Within PBE, SiCO4 (space group P21, No. 4) (remark: doubtful: it includes the strain energy of another functional's geometry) is found to have an E_f of -1.70 eV per atom.

Within PET-OMAD-S (machine-learned potential), Al4Ga3P5As2 (space group R3m, No. 160) is found to have a volume of 21.0 Å^3/atom.

TiSnO4 (space group P-4m2, No. 115) was studied in PBE, where its E_f equals -2.20 eV per atom.

MgHgZn2 (space group Fm-3m) was studied in PBEsol, where its volume equals 17.5 Å^3/atom.

Within WC, a sheet of InCl is found to have a reciprocal of the direction-averaged inverse hole effective mass of 0.679 m_e.

In the lab, PbFCl (P4/nmm) shows a band gap of 5.2 eV (single crystal, reflection spectroscopy). Within HSE06@PBE, matlockite PbFCl is found to have a calculated minimum direct band gap of 4.492 eV.

Within PBEsol, a sheet of Pb2SSe (+2% uniaxial strain along a shortest lattice vector) is found to have a cell parameter a of 4.337 Å, a lattice constant b of 4.204 Å, a mean nearest-neighbour (NN) spacing of 2.720 Å, a height difference Δz between the highest and lowest atoms of 2.773 Å, a distance from selenium to the closest atom in its first coordination shell of 2.773 Å and a distance from selenium to the furthest atom in its first coordination sphere of 3.027 Å.

CoNiTe2 (space group P-3m1, No. 164) was studied in PBEsol, where its volume equals 17.7 Å^3/atom.

LaTi2BiO6 (space group R32) (+1.6% biaxial strain in the (0001) plane) was studied in PBEsol, where its DOS near EF (about ±0.2 eV) equals 0.352 states/eV per atom, its strain energy equals 4.605 meV per atom and its average in-plane stress (tensile positive) equals 4.301 GPa.

Within PET-OMat-S (machine-learned potential), Ca2TiCrO6 (space group P4/mmm, No. 123) (remark: without LO-TO splitting) is found to have a highest optical phonon frequency at Γ of 691 cm^-1.

Within PET-MAD-S 1.6 (machine-learned potential), Au2ZnHfS4 (space group I-42m, No. 121) is found to have a softest optical mode frequency at q = 0 (negative if unstable) of -51.14 cm^-1.

LiAg7O4 (space group C2/m, No. 12) was studied in PBEsol, where its distance from silver to the closest atom in its first coordination shell equals 2.034 Å and its distance from silver to the furthest atom in its first coordination sphere equals 2.050 Å.

As measured, unstrained LiTaO3 (R3c) has a volume of 10.56 Å³/atom (diffraction). ferroelectric LiTaO3 (+0.5% uniaxial strain along [11-20]) was studied in LDA, where its volume equals 10.2 Å^3/atom.

Within WC, IrPt (space group R-3m, No. 166) is found to have a DOS near EF (about ±0.2 eV) of 1.340 states/eV per atom and an average Fermi velocity of 4.805 10⁵ m/s.

Within PBEsol, LiScTe2 (space group R-3m, No. 166) is found to have an E_f of -1.19 eV per atom.

AsScSe2Te (space group R3m, No. 160) was studied in optB88-vdW (remark: doubtful: it includes the strain energy of another functional's geometry), where its E_f equals -0.80 eV per atom.

Within r2SCAN, La2RuMnO6 (space group Fm-3m) is found to have an E_f of -2.59 eV per atom.

Mg2Zn2S3Se (space group P3m1) was studied in LDA, where its reciprocal of the direction-averaged inverse hole effective mass equals 0.416 m_e.

In7NP6 (space group Imm2, No. 44) was studied in PBEsol, where its distance from indium to the furthest atom in its first coordination sphere equals 2.564 Å.

Zr3Mo2CrN6 (space group P3m1) was studied in PBEsol (remark: not the ground state), where its net spin moment equals 0.17 μB per atom.

MgZn3O4 (space group P3m1, No. 156) (-0.5% biaxial strain in the (0001) plane) was studied in PBE, where its cell parameter a equals 3.276 Å, its unit-cell parameter c equals 10.57 Å, its theoretical density equals 4.807 g cm⁻³, its mean nearest-neighbour (NN) spacing equals 1.995 Å, its distance from magnesium to the closest atom in its first coordination shell equals 1.980 Å and its distance from magnesium to the furthest atom in its first coordination sphere equals 1.997 Å.

Within PBE, TaNbO5 (space group Cm, No. 8) (-2.25% biaxial strain in the (001) plane) is found to have a reciprocal of the direction-averaged inverse hole effective mass of 1.331 m_e, a strain energy of 9.640 meV per atom and an average in-plane stress (tensile positive) of -3.574 GPa.

Within MACE-MPA-0 (machine-learned potential), Ag2PdSn (space group Pm, No. 6) (-2% uniaxial strain along [001]) is found to have a strain energy of 1.840 meV per atom and a uniaxial tensile stress (negative in compression) of -1.691 GPa.

Within PBE, Ga3B2As4Sb (space group R3m) (+2% biaxial strain in the (0001) plane) is found to have a volume of 21.5 Å^3/atom.

Within B3LYP, Pb2ZrTiO6 (space group P4mm, No. 99) is found to have a calculated energy gap of 4.11 eV.

FeBiI (space group Pmn21, No. 31) (-2.25% uniaxial strain along [001]) was studied in PBEsol, where its net spin moment equals 0.53 μB per atom.

Within r2SCAN, a 2D form of As4SSe5 is found to have a calculated energy gap of 0.94 eV.

Li4SiGeO6 (space group Cm, No. 8) (+1.2% uniaxial strain along [001]) was studied in PBEsol, where its reciprocal of the direction-averaged inverse hole effective mass equals 2.740 m_e, its strain energy equals 0.396 meV per atom and its uniaxial tensile stress (negative in compression) equals 1.335 GPa.

KSrHfBiO6 (space group F-43m, No. 216) (+1.5% biaxial strain in the (001) plane) was studied in PET-OMAD-S (machine-learned potential), where its volume equals 14.4 Å^3/atom.

Within MACE-MPA-0 (machine-learned potential), Sc12MnCoTe4 (space group P-62m, No. 189) (+1.5% biaxial strain in the (0001) plane) is found to have a strain energy of 3.064 meV per atom and an average in-plane stress (tensile positive) of 1.472 GPa.

Within WC, HfZrVN3 (space group P-3m1, No. 164) (P-3m1 order with 33% unlike pairs) (remark: doubtful: it includes the strain energy of another functional's geometry) is found to have an energy relative to the ordered P3m1 structure of 0.423 meV per atom.

K3MnCu2F9 (space group P4/mmm, No. 123) was studied in PBE+U, where its volume equals 14.2 Å^3/atom.